Computed values

LiCu2Si (Fm-3m) / DFT (PBEsol) / volume 11.5 Å^3/atom; vs measured: volume 12.04 Å³/atom (diffraction)
beryllium telluride (BeTe) (F4̄3m) / DFT-LDA / bulk modulus B 65 GPa; vs measured: bulk modulus 66.8 GPa (zinc blende (B3), powder, 300 K)
Sn₃Cd₃S₂Se₄ (P3̄m1) / DFT-LDA (remark: doubtful: it includes the strain energy of another functional's geometry) / formation energy per atom -0.45 eV atom⁻¹
ordered Rb₀.₅K₀.₅TlS (Pm) / r2SCAN+D3(BJ) / orientationally averaged electronic relative permittivity εr,∞ 5.158 / polarization-averaged long-wavelength refractive index 2.271